Computed values

rVV10 gives PtLa in Cmcm a formation energy of -1.21 eV/atom. Measurements on it find a formation enthalpy of -199 kJ/mol (298 K, high temperature calorimetry).
DFT (PBEsol) gives CaSiN2 (calcium silicon nitride) in Pbca a formation energy of -1.36 eV/atom.
r2SCAN+D4 gives pyrochlore Re2Cd2O7 (remark: in its own antiferromagnetic order) a net magnetization of 0.00 μ_B/atom.
optB88-vdW gives Eu2O2(SO4) (europium oxysulfate) in C2/c a theoretical energy gap of 0.00 eV.
r2SCAN+U predicts that orthorhombic gadolinium orthoferrite has a C33 of 301 GPa, a C44 of 91.2 GPa and a C66 of 115 GPa.
rVV10 predicts that akimotoite (magnesium metasilicate) has a C33 of 338 GPa, a C44 of 92.7 GPa and a C66 of 138 GPa. As measured, it has a C33 of 382 GPa (ilmenite, single crystal), a C44 of 106 GPa (ilmenite structure, 298 K) and a C66 of 152 GPa (ilmenite, single crystal).
rVV10 gives CoLaGe3 in I4mm a formation energy of -0.55 eV/atom.
revPBE+D3 predicts that Cr3Ir in Pm-3n has an a-axis length of 4.606 Å. Experiment gives Cr3Ir (Pm-3n) a = 4.668 Å (A15).
DFT (PBE) gives PtAs2 in Pa-3 a formation energy of -0.51 eV/atom. Measurements on it find a formation enthalpy of -175.7 kJ/mol (powder, 298 K, torsion effusion decomposition pressures).
B3LYP predicts that Th2Se5 in Pbcn (r2SCAN-optimized structure) has a theoretical lowest direct bandgap of 1.77 eV.
PBE0 gives Al2Fe3Si3O12 in Ia-3d a theoretical lowest direct bandgap of 4.70 eV.
BLYP predicts that daubréelite (iron chromium sulfide) has a cell volume per atom of 18.4 Å³/atom. Experimentally, it has a volume of 17.85 Å³/atom (diffraction).
DFT (PBE) predicts that Mn2Mo3O8 in P63mc has a cell volume per atom of 11.6 Å³/atom. Measurements on Mn2Mo3O8 (P63mc) find a volume of 11.48 Å³/atom (293 K, diffraction).
DFT-LDA gives AsI3 in R-3 (remark: it relaxed far from the starting structure) a cell volume per atom of 34.1 Å³/atom. In the lab, it shows a volume of 40.19 Å³/atom (diffraction).
vdW-DF3-opt2 gives EuK2GeSe5 in P21/c (remark: in its own antiferromagnetic order) a net magnetization of 0.00 μ_B/atom.
BEEF-vdW gives SnAg2BaS4 in I222 an a-axis length of 6.935 Å, a unit-cell edge length b of 7.464 Å and a c-axis lattice parameter of 8.285 Å. As measured, it has a = 6.885, b = 7.122, c = 8.136 Å (single crystal, single-crystal X-ray diffraction, on the paper's own axes).
HSE06 hybrid DFT predicts that TaCl4 (tantalum tetrachloride) in C2/m has a theoretical energy gap of 2.28 eV.
DFT (PBE) predicts that DyFeO3 orthoferrite has an a-axis length of 5.658 Å, a unit-cell edge length b of 7.636 Å and a c-axis lattice parameter of 5.282 Å. Experiment gives it a = 5.304, b = 5.598, c = 7.624 Å (orthorhombic perovskite, powder, 300 K, Pbnm setting, x-ray diffraction, on the paper's own axes).
PET-OMat, Reuss's bound at 300 K, on a structure that the potential relaxed and DFT didn't predicts that α-lithium oxide has a bulk elastic modulus of 77 GPa. In experiments on it, the bulk modulus is 82 GPa (300 K, from elastic constants by inelastic neutron scattering).
revPBE predicts that cubic nickel oxide has a high-frequency dielectric constant of 15.4. As measured, it has an electronic permittivity of 5.4.
PBE0 predicts that In2Zn3S6 in P3m1 has a theoretical energy gap of 1.39 eV. When it is measured, the band gap is 2.8 eV (optical absorption).
BEEF-vdW gives C14 Mn2Sc in P63/mmc a site-resolved spin magnetic moment of Mn of 2.05 μB.
r2SCAN meta-GGA gives double perovskite barium nickel tungstate an a-axis length of 8.070 Å. Experimentally, Ba2NiWO6 (Fm-3m) has a = 8.06 Å (powder, diffraction).
vdW-DF3-opt2 predicts that clinopyroxene CrLiGe2O6 in P21/c has a cell volume per atom of 10.9 Å³/atom. When it is measured, the volume is 10.79 Å³/atom (295 K, diffraction).
LAK gives calcite-type iron carbonate a site-resolved spin magnetic moment of Fe of 3.47 μB. In the lab, FeCO3 (R-3c) shows an ordered moment of 5 μB (calcite type, for Fe, neutron diffraction).
revPBE+D3 predicts that Sr4V2O21Se6 in Fdd2 has an a-axis length of 12.243 Å, a unit-cell edge length b of 25.175 Å and a c-axis lattice parameter of 12.836 Å. Measurements on it find a = 12.158, b = 25.161 Å (single crystal, 296 K, single-crystal X-ray diffraction, on the paper's own axes).
SCAN gives B1 lead sulfide a P-wave velocity of 3.65 km/s, a transverse speed of sound of 2.11 km/s and a Debye characteristic temperature of 227 K. Experimentally, it has a longitudinal speed of sound of 3460 m/s (NaCl type), a transverse speed of sound of 1910 m/s (NaCl type) and a Debye temperature of 229 K (from elastic constants).
SCAN gives hexagonal close-packed lutetium a cell volume per atom of 28.2 Å³/atom. In experiments on it, the volume is 29.50 Å³/atom (diffraction).
mTASK predicts that Zn2MoO7Te in P21 (r2SCAN-optimized structure) has a theoretical energy gap of 4.29 eV.
optB86b-vdW predicts that L21 SnCuRh2 has a cell volume per atom of 14.7 Å³/atom. Experimentally, it has a volume of 14.51 Å³/atom (diffraction).
r2SCAN meta-GGA predicts that BaMnF4 (barium manganese fluoride) in Cmc21 has a site-resolved spin magnetic moment of Mn of 4.18 μB. In the lab, it shows an ordered moment of 4.8 μB (for Mn, neutron diffraction).
RPBE gives CdSmCsSe3 in Cmcm a formation energy of -1.34 eV/atom.